formula  symmetry  system  expt.  functional  remark  result
hexagonal Ba₃ScTe₂Se₃  P6₃/mcm  -  -  r2SCAN+rVV10, harmonic  -  lowest optical phonon at Γ (negative if imaginary) by r2SCAN 52 cm⁻¹; highest phonon at Γ without the LO shift by r2SCAN 297 cm⁻¹; lowest phonon among the waves that double the cell (negative if imaginary) by r2SCAN 25 cm⁻¹; top of the phonon spectrum by r2SCAN 297 cm⁻¹
RbH  Pm-3m  -  RbH (Fm-3m): band gap 4.91 eV (powder, optical transmission)  hybrid DFT (HSE06)  -  calculated band gap 3.32 eV
hexagonal PtPb  -  -  -  DFT (r2SCAN)  -  density 14.97 g/cm³; energy above competing phases -59 meV/atom; cohesive energy 4.56 eV/atom; states at Fermi level 0.47 per eV per atom
Sr2YSbO6  C2/m  -  -  DFT (r2SCAN)  -  density 5.68 g/cm³; energy above competing phases 6 meV/atom; cohesive energy 5.67 eV/atom
B20 RuGe  P2₁3  -  -  DFT (r2SCAN)  -  energy of formation -0.27 eV per atom
orthorhombic Li₂SnPoO₆  Pnn2  -  -  DFT (r2SCAN)  -  net moment 0.00 μB per atom
rhombohedral thallium antimony telluride  R3̄m  -  -  hybrid DFT (HSE06)  -  calculated least direct gap 0.32 eV
rhombohedral sodium hexachlorostannate  R3̄  (0001)-oriented surface, against: GaAs  -  band alignment (HSE06, as a correction to r2SCAN+rVV10)  -  barrier for electrons from GaAs by HSE06 -0.62 eV; barrier for holes from GaAs by HSE06 3.64 eV; limiting barrier from GaAs by HSE06 -0.62 eV
ErAl2Ge2  P-3m1  -  -  DFT (r2SCAN)  -  volume 20.3 Å³ per atom
cubic YPdPb  F4̄3m  -  -  r2SCAN+rVV10  -  net moment 0.00 μB per atom
HgFe12O13Cl12  Pm  -  -  r2SCAN+U+rVV10  -  calculated band gap of a free layer 2.19 eV
Ag3Te2  P4/nmm  -  -  DFT (r2SCAN)  -  density 7.89 g/cm³; cohesive energy 2.67 eV/atom; states at Fermi level 0.46 per eV per atom
10^20.45 cm⁻³ Ga-doped Ge after growth at 600 °C in 10^−4 bar of hydrogen followed by an anneal at 600 °C  -  -  -  Ours   (r2SCAN)  an upper limit  log10 of the compensating charge per cm³ 12
AlIn₃As₄ region 0.5 µm thick with a doping level of 1 × 10¹⁵ cm⁻³  -  -  -  golden-rule ionisation rates on PBE orbitals with energies matched to HSE06  -  electrons' ionisation threshold 3.28 eV
monoclinic NiPdO₄  P2₁/c  -  -  hybrid DFT (HSE06)  -  calculated band gap 0.63 eV
Ga₂₄In₁₂N₃₆:Ba (10 nm thick)  -  -  -  drift-diffusion with HSE06 capture coefficients and radiative matrix elements, and fixed Auger coefficients  -  internal quantum efficiency at 1000 A/cm² 31.0 %